formula, symmetry, functional, atomic volume [Å^3/atom], observed
6H-ZnS, -, DFT (LDA), 18.7, "ZnS (8-layer polytype, P63mc): volume = 19.71 Å³/atom (diffraction)"
trigonal LaBiAl2O6, P-3m1, DFT (r2SCAN), 13.2, -